First-principles data

Task: estimate the DFT (LDA) result for Mg2NiO4 [Imma].
Answer: mean atomic volume 9.9 A^3/atom

Task: estimate the DFT-PBEsol result for TaPt₃ [#221] (+2% biaxial strain in the (110) plane).
Answer: DOS near EF (about ±0.2 eV) 1.217 states/eV per atom, average Fermi velocity 2.539 10⁵ m/s, total energy per atom referenced to zero strain 14.39 meV atom⁻¹ and mean in-plane normal stress in the tension-positive convention 7.768 GPa

Task: estimate the DFT-r2SCAN result for B₄NP₂As [#6].
Answer: mean atomic volume 10.6 A^3/atom

In the lab, C12H24MnN6O2S4 (P21/c) at ambient pressure shows a volume of 10.80 Å³/atom (200 K, diffraction).
Q: What does MACE-MPA-0+D3(BJ) (machine-learned potential) give for C₁₂H₂₄MnN₆O₂S₄ [#14] (at 2 GPa)?
A: The mean atomic volume is 9.9 A^3/atom.

Q: What does r2SCAN+rVV10 give for BeHg₂Zn₂Se₅ [#160]?
A: The effective mass of electrons is 0.07 m_e.

Q: What does PET-MAD-S 1.6 (machine-learned potential) give for KGaTe₂ [#66]?
A: The ΔHf is -0.79 eV atom⁻¹.

Task: estimate the r2SCAN+rVV10 result for TaSn2PtS8 [P2/m] (-0.5% biaxial strain in the (001) plane).
Answer: a 6.170 Å, unit-cell edge length b 3.568 Å, lattice constant c 11.65 Å, ρ 5.632 g/cc, average nearest-neighbor distance ⟨dNN⟩ 2.491 Å and shortest Sn nearest-neighbour distance 2.541 Å

Task: estimate the DFT (LDA) result for Ti₂MoSe₂Te₄ [#156] (on the lattice of Ta2MoSe2Te4).
Answer: DOS near EF (about ±0.2 eV) 0.452 states/eV per atom

In the lab, unstrained SnO2 (P42/mnm) shows a volume of 11.92 Å³/atom (diffraction).
Task: estimate the rigid-ion Morse (force field) result for rutile SnO₂ [#136] (-2.25% biaxial strain in the (100) plane).
Answer: mean atomic volume 11.7 A^3/atom

Task: estimate the DFT-HSE06 result for BaInTe₂F [#123] (remark: doubtful: it includes the strain energy of another functional's geometry).
Answer: ΔHf -1.54 eV atom⁻¹

Q: What does HSE03 give for USn [#221]?
A: The magnetization M is 1.75 Bohr magnetons per atom.

Task: estimate the B3LYP result for MgLi₂SiS₄ [#5] (remark: doubtful: it includes the strain energy of another functional's geometry).
Answer: ΔE relative to the I4̄2m configuration -13.03 meV atom⁻¹

Task: estimate the HSE06@PBE result for IrTe6Cl3 [R-3c].
Answer: calculated electronic band gap 1.57 eV

Q: What does MACE-MPA-0 (machine-learned potential) give for Mn₂CoPt₂Ni [#99] (remark: not the ground state)?
A: The lowest optical phonon frequency at Γ (imaginary shown as negative) is 65.24 1/cm.

Q: What does optB88-vdW give for Zr₃Ti₃Sn₂Pb [#189]?
A: The calculated electronic band gap is 0.00 eV.

Task: estimate the DFT (LDA) result for In4Bi [P-3m1] (+2.4% shear strain between [0001] and [11-20]).
Answer: DOS near EF (about ±0.2 eV) 0.396 states/eV per atom, total energy per atom referenced to zero strain 0.526 meV atom⁻¹ and shearing stress 0.273 GPa